With r2SCAN, we obtain for Lu2P2Pd (space group No. 194) a net moment of 0.00 μB/atom. With r2SCAN, we obtain for Si3O4F4 (space group I4/mcm) a net moment of 0.00 μB/atom. Calculations on C4INdSe (space group No. 164) with r²SCAN+rVV10 (remark: 4f moments left out) yield a net moment of 0.00 μB/atom. With r²SCAN+U, we obtain for Cl6CoV (space group No. 146) a net moment of 0.00 μB/atom. Calculations on Li2MgGe (space group F-43m) with r2SCAN yield a net moment of 0.00 μB/atom. With PBE, we obtain for NdOPZn (space group No. 166) (remark: 4f moments left out) a net moment of 0.00 μB/atom. In experiments on it, the saturation moment per atom is 0.42 μB (trigonal rhombohedral bilayer triangular lattice, single crystal, in a saturating field, magnetization). Calculations on BaBi2KO6 (space group No. 225) with PBE yield a net moment of 0.00 μB/atom. With r2SCAN, we obtain for Cl3LiMn (space group No. 161) a net moment of 0.00 μB/atom. Calculations on Cd13Cl38LiTi6 (space group No. 148) with r2SCAN (remark: the magnetic order is undecided) yield a net moment of 0.22 μB/atom. Calculations on AsBeO6V (space group No. 43) with r2SCAN yield a net moment of 0.00 μB/atom. Calculations on Mg2N5S2Sm3 (space group No. 129) with r²SCAN+rVV10 (remark: 4f moments left out) yield a net moment of 0.00 μB/atom. With r2SCAN, we obtain for FIn (space group No. 129) a net moment of 0.00 μB/atom.